Simulation summary

stannic oxide (No. 137) | DFT (PBE) | lattice parameter a 3.593 Å | c-axis length 5.532 Å | calculated density 7.009 g/cm³ | mean nearest-neighbor separation 2.045 Å | mean bond length at the Sn site for 4-fold coordination 2.045 Å; vs observed: SnO2 (cassiterite, P42/mnm): density 6.99 g/cm³ (gem-quality mineral)
fluorite-type PtAl2 (Fm-3m), In substituting for Al, 1 in 16 | DFT (PBE) (remark: doubtful: it includes the strain energy of another functional's geometry) | substitution energy E_sub 1.07 eV
Cs4HgCdTe2 (R-3m), neutral Cd-on-Hg antisite, under -2% of biaxial strain in the (0001) plane ({111} on the underlying cubic axes), 32-atom cell | HSE06 hybrid DFT | calculated width of the largest electronic gap close to E_F 2.168 eV | calculated energy of the lowest unoccupied state relative to the highest occupied state 2.168 eV
GaAl₂Li₃S₆ (No. 5) | PBEsol+D3 | hole conductivity effective mass (directional harmonic mean) 0.434 m_0
Sn₂Zn₄SiGeO₁₂ (No. 146) | DFT (PBE) | hole conductivity effective mass (directional harmonic mean) 2.638 m_0 | G_VRH 87.75 GPa | Hill Young's modulus E_H 227.8 GPa | single-crystal elastic constant C11 341.8 GPa | single-crystal elastic constant C12 148.8 GPa | single-crystal elastic constant C13 113.2 GPa
VTaTe₄Se₄ (No. 3) | DFT (PBE) | calculated bandgap energy 0.00 eV
BiRh₂ (No. 225), germanium-for-bismuth substitution (Ge_Bi), sublattice concentration 1/8 | r2SCAN meta-GGA | substitution energy E_sub -1.31 eV
Ti5Nb (P6/mmm), neutral Ti-on-Nb antisite, 36-atom cell, Ti-rich | DFT (PBE) | E_form 0.03 eV
InScN₂ (No. 123), (1 1 0) surface plane, 6.8 Å slab | DFT-LDA (remark: doubtful: it includes the strain energy of another functional's geometry) | surface energy σ 1.28 J/m^2
hexagonal ReB2 (P63/mmc), neutral O interstitial, 24-atom cell | DFT (PBEsol) | density of states within about 0.4 eV of the Fermi energy 0.194 states/eV per atom
Al₂PAs (No. 156), (11-20) surface plane, 5.9 Å slab | DFT (PBE) | ionization potential 5.56 eV
gamma-indium monoselenide, sheet, 1 layer thick | PBE+D3 | electron affinity (EA) 4.35 eV; vs observed: InSe (layered, R3m): electron affinity 4.45 eV (few layers)
CsCl-type AgLi, (1 1 0) surface plane, 11.1 Å slab | DFT (PBEsol) | density of states within about 0.2 eV of the Fermi energy 0.304 states/eV per atom
MnZnSe2 (P3m1), (11-20) surface, 8.1 Å film | DFT (PBE) | largest on-site spin moment 4.290 μ_B
α-silicon nitride (No. 159), neutral nitrogen monovacancy (V_N) (site 1 of 4), 28 atoms/cell | PBE0@PBE | calculated width of the largest electronic gap close to E_F 1.926 eV | calculated energy of the lowest unoccupied state relative to the highest occupied state 1.893 eV | net magnetic moment of the simulation cell (spin only) 1 μ_B | largest on-site spin moment 0.208 μ_B; vs observed: undoped Si3N4 (P31c): optical gap 5.6 eV (powder, diffuse reflectance edge)
fcc titanium, neutral hydrogen interstitial (Hᵢ), 27 atoms/cell | DFT (PBEsol) | maximum displacement of a host atom from its unrelaxed position 0.034 Å